First-principles data

[SCAN] η-Sn4Au in Ccce, no. 68: cell volume per atom = 25.1 Å3/atom [lab value: Sn4Au (Aea2): volume 24.84 Å³/atom (diffraction)]
[revPBE+D3] sodium wolframate in Fd-3m, no. 227: cell volume per atom = 13.7 Å3/atom [lab value: volume 13.59 Å³/atom (298 K, diffraction)]
[vdW-DF-cx] α-NaFeO2-type BiKSe2: cell volume per atom = 29.9 Å3/atom [lab value: volume 30.22 Å³/atom (298 K, diffraction)]
[BLYP] spinel cadmium thioindate: cell volume per atom = 25.3 Å3/atom [lab value: volume 22.48 Å³/atom (diffraction)]
[rVV10] MnPb2O4 in P-421c, no. 114: cell volume per atom = 15.6 Å3/atom [lab value: volume 14.98 Å³/atom (diffraction)]
[HSE06+D3] LuNiC2 in Amm2: cell volume per atom = 11.1 Å3/atom
[r2SCAN+D4] monoclinic MoO2 in P21/c: cell volume per atom = 10.9 Å3/atom [lab value: volume 10.96 Å³/atom (diffraction)]
[r2SCAN, at 300 K with vibrations] hcp yttrium in P63/mmc, no. 194: cell volume per atom = 34.0 Å3/atom [lab value: volume 33.79 Å³/atom (diffraction)]
[vdW-DF3-opt2] CeS in Fm-3m: cell volume per atom = 22.6 Å3/atom [lab value: volume 24.11 Å³/atom (diffraction)]
[rVV10] filled skutterudite Fe4CaSb12: cell volume per atom = 23.7 Å3/atom
[RPBE] beta-CdTeO3 in Pnma (remark: it relaxed far from the starting structure): cell volume per atom = 17.2 Å3/atom [lab value: volume 14.95 Å³/atom (293 K, diffraction)]
[HSEsol] Sr-åkermanite (Sr2MgSi2O7) in P-421m: cell volume per atom = 13.5 Å3/atom [lab value: volume 13.81 Å³/atom (293 K, diffraction)]
[r2SCAN0] Os4EuSb12 in Im-3, no. 204: cell volume per atom = 23.6 Å3/atom
[GGA-PBEsol] hexagonal trisodium antimonide in P63/mmc, no. 194: cell volume per atom = 28.9 Å3/atom [lab value: volume 29.48 Å³/atom (diffraction)]
[PBE+D3] tetragonal rubidium dihydrogen orthophosphate: cell volume per atom = 13.1 Å3/atom [lab value: RbH2PO4 (Fdd2): volume 13.04 Å³/atom (diffraction)]
[optB86b-vdW] Ru2TiSi in Fm-3m: cell volume per atom = 13.3 Å3/atom
[RPBE] ZrSeS in P3m1, no. 156 (remark: it relaxed far from the starting structure): cell volume per atom = 32.8 Å3/atom
[BLYP] ulexite (NaCaB5O6(OH)6·5H2O): cell volume per atom = 9.1 Å3/atom [lab value: volume 8.61 Å³/atom (diffraction)]
[RPBE] KSbSe2 in P-1, no. 2: cell volume per atom = 38.2 Å3/atom [lab value: volume 30.48 Å³/atom (diffraction)]
[rev-vdW-DF2] Tl2BiP2S7 in C2/c: cell volume per atom = 25.6 Å3/atom [lab value: volume 25.30 Å³/atom (175 K, diffraction)]
[GGA-PBE] Ru2CeSi2 in I4/mmm, no. 139: cell volume per atom = 17.1 Å3/atom [lab value: volume 17.15 Å³/atom (diffraction)]
[r2SCAN+U] CuHg(SeO3)2 in P21/c: cell volume per atom = 14.8 Å3/atom [lab value: volume 14.51 Å³/atom (293 K, diffraction)]
[MS2] B2 YIr in Pm-3m: cell volume per atom = 19.7 Å3/atom [lab value: volume 19.65 Å³/atom (diffraction)]
[AM05] barium boride in Pm-3m, no. 221: cell volume per atom = 10.9 Å3/atom [lab value: volume 11.11 Å³/atom (diffraction)]
[r²SCAN] zircon-type LuPO4 in I41/amd: cell volume per atom = 11.5 Å3/atom [lab value: volume 11.40 Å³/atom (diffraction)]
[LAK] orthorhombic perovskite samarium ferrite: cell volume per atom = 12.0 Å3/atom [lab value: volume 11.64 Å³/atom (296 K, diffraction)]
[r2SCANh] AuCd-type PtMo: cell volume per atom = 15.0 Å3/atom
[DFT-LDA] alpha-BiB3O6 in C2: cell volume per atom = 10.5 Å3/atom [lab value: volume 11.13 Å³/atom (diffraction)]
[SCAN] SrB4O7 in Pmn21: cell volume per atom = 8.3 Å3/atom [lab value: volume 8.42 Å³/atom (diffraction)]
[PBE0] neodymium ditelluride in P4/nmm, no. 129: cell volume per atom = 30.6 Å3/atom [lab value: volume 29.30 Å³/atom (diffraction)]
[r2SCAN+D3] lithium zinc phosphide in F-43m, no. 216: cell volume per atom = 15.1 Å3/atom [lab value: volume 16.08 Å³/atom (diffraction)]
[HSE06+D3] AgCs2F4 in Cmce, no. 64: cell volume per atom = 21.0 Å3/atom [lab value: AgCs2F4 (I4/mmm): volume 21.27 Å³/atom (diffraction)]